Computed values

Q: What does PBE give for ScAlN2 (P4/mmm) (remark: without LO-TO splitting)?
A: The top zone-centre optical mode is 615 cm⁻¹.

Q: What does RPBE give for monoclinic AlInSc2N4 (Cm) (at 10 GPa)?
A: The electron band mass is 0.53 m_0.

Q: What does revPBE give for orthorhombic FeRuCTe (Pmn21)?
A: The magnetic moment per atom is 0.0 μB per atom.

Task: estimate the r2SCAN result for trigonal Al4Cu3Ni5 (P3m1) (at 15 GPa).
Answer: DOS within ~0.4 eV of EF 0.437 states/eV per atom

Q: What does PBE+D3(BJ) give for trigonal Ga3InTeSe3 (P3m1) (at 6 GPa)?
A: The volume change is -12.92 %.

Task: estimate the HSE06 result for In3AlN4 (C2/m).
Answer: calculated bandgap 1.7 eV

Q: What does PET-OMat-S (machine-learned potential) give for tetragonal NbTi3ZrN5 (I4mm) (-3% biaxial strain in the (001) plane)?
A: The volume is 10 Å³ per atom.

Task: estimate the r2SCAN result for tetragonal Sr2MgWO6 (strontium magnesium tungstate) (I4/m) (+2% biaxial strain in the (001) plane).
Answer: E(ε) − E(0) 7.436 meV atom⁻¹ and half-trace of the in-plane stress tensor (compression negative) 4.673 GPa

Task: estimate the PBE+D3(BJ) result for monoclinic TiZrSe4 (P2/m) (-1.5% biaxial strain in the (100) plane).
Answer: volume 22 Å³ per atom
In experiments on unstrained TiZrSe4 (P2/m), the volume is 23.13 Å³/atom (diffraction).

Task: estimate the RPBE result for monoclinic MgBaF2Br2 (Cm).
Answer: volume 26 Å³ per atom

Q: What does PBE give for cubic VYO3 (Pm-3m) (remark: doubtful)?
A: The magnetic moment per atom is 0.1 μB per atom.

Q: What does LDA give for monoclinic MgHfO3 (magnesium hafnate) (Cm) (remark: doubtful)?
A: The hole effective mass mh* harmonically averaged over directions is 1.293 m_0.

Q: What does HSE06@PBE give for a nanosheet of Sn2HfSSe5?
A: The calculated bandgap is 1.0 eV.

Q: What does PBEsol give for violarite (Ni2FeS4) (Fd-3m) (-1.5% biaxial strain in the (110) plane)?
A: The volume is 14 Å³ per atom.
When unstrained Ni2FeS4 (Fd-3m) is measured, the volume is 15.14 Å³/atom (diffraction).

Task: estimate the PBEsol result for monoclinic TiZr3HfN5 (Cm) (+1.2% uniaxial strain along [001]).
Answer: cell parameter a 10.50 Å, b lattice parameter 3.162 Å, cell length c 7.858 Å, D_calc 8.368 g cm⁻³, mean nearest-neighbor separation 2.208 Å and shortest N–neighbor distance in the first coordination shell 2.165 Å

Q: What does PBEsol give for tetragonal Pb2RbCsCl6 (P4/mmm)?
A: The electron band mass is 0.25 m_0.

Task: estimate the WC result for orthorhombic InSc4N5 (Immm) (+3% biaxial strain in the (001) plane, other dimensions held).
Answer: calculated bandgap 0.5 eV

Q: What does PBE give for tetragonal ZrCo4C4 (P42/nmc)?
A: The cell parameter a is 4.761 Å and the cell length c is 7.049 Å.

Task: estimate the PBEsol result for cubic SnTiBa2O6 (Fm-3m) (at 6 GPa).
Answer: calculated Eg (direct) 3.261 eV

Task: estimate the SevenNet-0+D3(BJ) (machine-learned potential) result for cubic Au2S (gold(I) sulfide) (Pn-3m) (at 6 GPa) (remark: without LO-TO splitting).
Answer: top zone-centre optical mode 445 cm⁻¹

Q: What does vdW-DF-cx give for fluorite magnesium fluoride (-2% uniaxial strain along [110])?
A: The E(ε) − E(0) is 0.762 meV atom⁻¹ and the uniaxial stress (tension positive) is -1.216 GPa.

Q: What does RPBE give for orthorhombic MoTiSi2 (Pmc21)?
A: The DOS within ~0.2 eV of EF is 0.767 states/eV per atom.

Q: What does PBEsol give for cubic double perovskite MoMnSr2O6?
A: The DOS within ~0.2 eV of EF is 0.259 states/eV per atom and the spin polarisation of the electronic states near the Fermi level is -57.33 %.

Task: estimate the HSE06 result for tetragonal MgTiO3 (magnesium titanate) (I4/mcm).
Answer: calculated bandgap 3.6 eV
As measured, MgTiO3 (geikielite, R-3) has a band gap of 3.7 eV.

Q: What does SevenNet-l3i5+D3(BJ) (machine-learned potential) give for monoclinic zirconia (+2% uniaxial strain along [010], other dimensions held)?
A: The E(ε) − E(0) is 5.570 meV atom⁻¹ and the uniaxial stress (tension positive) is 7.338 GPa.

Task: estimate the PBEsol result for cubic Cu4OS (P-43m) (+2% uniaxial strain along [111], other dimensions held).
Answer: calculated Eg (direct) 1.186 eV

Task: estimate the PBE result for hexagonal VTaN2 (P-6) (-1% biaxial strain in the (0001) plane).
Answer: volume 10 Å³ per atom

Q: What does PBEsol give for monoclinic GaFeMnAs (P21) (+0.75% biaxial strain in the (010) plane)?
A: The magnetic moment per atom is 0.8 μB per atom.

Task: estimate the LDA result for tetragonal Al4Ba (I4/mmm) (+4.5% biaxial strain in the (001) plane).
Answer: DOS within ~0.2 eV of EF 0.348 states/eV per atom, E(ε) − E(0) 22.55 meV atom⁻¹ and half-trace of the in-plane stress tensor (compression negative) 3.168 GPa

Q: What does PBE give for BaCuB2O5 (C2) (+3% biaxial strain in the (001) plane)?
A: The first-shell Cu bond distance (max.) is 1.978 Å and the out-of-plane strain ε⊥ for the (001) orientation is -3.711 %.

Q: What does rVV10 give for rhombohedral CdCl2 (cadmium chloride) (R-3m)?
A: The C33 is 27.57 GPa and the C44 is 7.24 GPa.

Task: estimate the PET-OMat-S (machine-learned potential) result for rhombohedral NiCoFe2 (R-3m) (remark: without LO-TO splitting).
Answer: top zone-centre optical mode 289 cm⁻¹